Within r²SCAN0, α-bismuth triborate is found to have a theoretical min. direct gap of 7.05 eV.
Within revPBE+D3, ε-iron monosilicide [P2₁3, #198] is found to have a spin magnetic moment of Fe of 0.00 μB.
As measured, CuBr (F-43m) has a band gap of 2.94 eV (cubic, 300 K, direct). Within DFT-r2SCAN, γ-copper(I) bromide [F4̄3m, #216] is found to have a theoretical min. direct gap of 0.90 eV.
cubic potassium cobalt fluoride was studied in HSEsol, where its E_form equals -2.7 eV atom⁻¹.
Experimentally, NdIr2 (Fd-3m) has a volume of 18.33 Å³/atom (diffraction). Within PET-OMat (a learned potential that was trained on PBE), at its own relaxed structure and not DFT's, NdIr2 [Fd-3m] is found to have a V/N of 19 Å^3/atom.
In the lab, CuAl2O4 (Fd-3m) shows a formation enthalpy of -1823 kJ/mol (298 K). copper aluminate spinel was studied in PBE+D3, where its E_form equals -2.3 eV atom⁻¹.
Experiment gives AgBiP2Se6 (R-3) a = 6.644, c = 39.636 Å (powder X-ray diffraction). Within optB88-vdW, AgBiP2Se6 [R-3] is found to have a cell length a of 6.733 Å and a lattice parameter c of 39.911 Å.
As measured, Pb5Ge3O11 (P3) has a bulk modulus of 39.44 GPa (trigonal, single crystal, 298 K, Hill average of single-crystal constants, adiabatic, resonance). Within rev-vdW-DF2, lead germanate (Pb₅Ge₃O₁₁) [P3, #143] is found to have a compression modulus of 38 GPa.
When ZnO (P63mc) is measured, a = 3.25, c = 5.21 Å (wurtzite, 300 K). zinc oxide (ZnO) was studied in PBE+D3, where its cell length a equals 3.255 Å and its lattice parameter c equals 5.255 Å.
Experimentally, TlCl (Pm-3m) has a formation enthalpy of -205.2 kJ/mol (298 K). CsCl-type thallium chloride was studied in PBE0, where its E_form equals -1.1 eV atom⁻¹.
rock-salt LaS [Fm-3m] was studied in DFT-PBE, where its orientation-averaged shear modulus G equals 39.6 GPa, its orientation-averaged Young's modulus equals 102 GPa, its isotropic Poisson's ratio equals 0.289, its elastic modulus C11 equals 192 GPa, its elastic modulus C12 equals 25.3 GPa and its elastic modulus C13 equals 25.3 GPa.
In the lab, GaSb (F-43m) shows a band gap of 0.72 eV (cubic, 300 K). gallium antimonide (GaSb) was studied in OFR2, where its theoretical min. direct gap equals 0.32 eV.